{"formula": "Al4ZrTiO10", "sg": "Amm2", "xc": "DFT-PBEsol", "volume [Å³ per atom]": 10.6}
{"formula": "magnesium chromate", "sg": "Cmcm", "xc": "DFT-PBEsol", "volume [Å³ per atom]": 12.1, "observed": "volume 11.78 Å³/atom (diffraction)"}
{"formula": "Cd4TeSe3", "sg": "P-43m", "xc": "DFT-PBE", "volume [Å³ per atom]": 31.1}
{"formula": "Hf3ZrSi4Se4", "sg": "I4mm", "xc": "DFT-PBEsol", "volume [Å³ per atom]": 17.8}
{"formula": "Ga6P3SbAs2", "sg": "Pm", "xc": "DFT-PBEsol", "volume [Å³ per atom]": 22.2}
{"formula": "rock-salt silver(I) bromide", "xc": "SevenNet-0 (machine-learned potential)", "volume [Å³ per atom]": 25.1, "observed": "volume 24.07 Å³/atom (diffraction)"}
{"formula": "PbCdSSe", "sg": "R3m", "xc": "r²SCAN+rVV10", "volume [Å³ per atom]": 28.1}
{"formula": "RuCoNi", "sg": "P3m1", "xc": "DFT-PBE", "volume [Å³ per atom]": 12.1}
{"formula": "Ag", "sg": "Fm-3m", "xc": "DFT-PBEsol", "volume [Å³ per atom]": 16.6, "observed": "volume 16.87 Å³/atom (diffraction)"}
{"formula": "In4AlPAs4", "sg": "R3m", "xc": "PET-MAD-S 1.6 (machine-learned potential)", "volume [Å³ per atom]": 26.7}
{"formula": "La4AsN3", "sg": "Pm-3m", "xc": "DFT-PBE", "volume [Å³ per atom]": 21.8}
{"formula": "D022 niobium trialuminide", "sg": "I4/mmm", "xc": "MACE-MPA-0 (machine-learned potential)", "volume [Å³ per atom]": 15.5}
{"formula": "K2Na2H4SeS3", "sg": "Cm", "xc": "PET-OMat-S+D3(BJ) (machine-learned potential)", "volume [Å³ per atom]": 20.0}
{"formula": "GeSb2SeTe3", "sg": "R3m", "xc": "rev-vdW-DF2", "volume [Å³ per atom]": 29.8}
{"formula": "GeHfSiO6", "sg": "P2", "xc": "DFT-PBEsol", "volume [Å³ per atom]": 18.3}
{"formula": "YSc2N3", "sg": "Cmcm", "xc": "PET-MAD-S 1.6 (machine-learned potential)", "volume [Å³ per atom]": 14.6}
{"formula": "zinc-blende BP", "sg": "F-43m", "xc": "DFT-PBEsol", "volume [Å³ per atom]": 11.5, "observed": "volume 11.68 Å³/atom (diffraction)"}
{"formula": "Na2TaAsO6", "sg": "R-3", "xc": "DFT (r2SCAN)", "volume [Å³ per atom]": 10.5}
{"formula": "HfZr3O8", "sg": "P1", "xc": "SevenNet-0 (machine-learned potential)", "volume [Å³ per atom]": 12.1}
{"formula": "SnGeC2Si8", "sg": "Cm", "xc": "DFT-PBE", "volume [Å³ per atom]": 17.8}
{"formula": "Ti2N2O", "sg": "Cmc21", "xc": "MACE-MPA-0 (machine-learned potential)", "volume [Å³ per atom]": 16.9}
{"formula": "1T-hafnium disulphide", "sg": "P-3m1", "xc": "rev-vdW-DF2", "volume [Å³ per atom]": 21.5}
{"formula": "TiNbO4", "sg": "Cmmm", "xc": "DFT-PBE", "volume [Å³ per atom]": 11.3}
{"formula": "MoSTe", "sg": "R3m", "xc": "DFT (LDA)", "volume [Å³ per atom]": 19.9}